Calculated properties

compound  space group  system  functional  calculated bandgap [eV]  measured
ZnS (zinc(II) sulfide)  P3m1  -  DD-r²SCANH  3.91  ZnS (phase not stated): band gap 3.6 eV (bulk)
RbCN  Pmmn  -  LDA  4.72  -
Al3CuTi4  P3m1  -  BLYP  0.00  -
ZrScLa2P4  P2/m  same cell size and shape as Y2ScZrP4  OFR2  0.00  -
CaLaNiCu  Amm2  -  HSE  0.00  -
W5Cr  P4/mmm  -  HSE  0.00  -
PtHfS2  R-3m  -  r²SCAN  0.00  -
SrMg5As4  P-3m1  on the lattice of SrMg5P4  r²SCAN0  2.53  -
Rh5Zn  P4/mmm  +0.8% biaxial strain in the (001) plane  GGA-PBEsol  0.00  -
BiSnCu  P6_3mc  -  HISS  0.00  -
orthorhombic beryllium silicon nitride  -  biaxially strained by -0.8% in the (001) plane  HSE  6.46  -
ZnTiZr  P4/mmm  -  r²SCAN  0.00  -
Heusler GaNi2Nb  Fm-3m  -  HSE  0.00  band gap 0 eV (a metal, no gap)
Ti3HfC2N2  Pmmm  -  HSE12  0.00  -
InPd6Ta  P4/mmm  -  HSE  0.00  -
Ga4CN2O  I-42m  same cell size and shape as Al4CN2O  SOGGA  1.98  -